Simulation summary

With HLE17, we obtain for Rb2NaP (P63/mmc) (+1.5% biaxial strain in the (0001) plane, other dimensions held) a computed band gap of 0.9 eV.
With HSE03, we obtain for Au3Cu2In (P-6m2) a computed band gap of 0.0 eV.
Calculations on wolframite-type nickel(II) molybdate (+2% biaxial strain in the (010) plane) with PBEsol+DMFT (remark: not the ground state) yield a computed band gap of 2.6 eV. Measurements on unstrained NiMoO4 (P2/c) find a band gap of 1.7 eV (polycrystal, 295 K, optical reflectance edge).
With HSE06, we obtain for CuPd (P3m1) a computed band gap of 0.0 eV. In experiments on CuPd (Pm-3m), the band gap is 0 eV (metallic, no gap).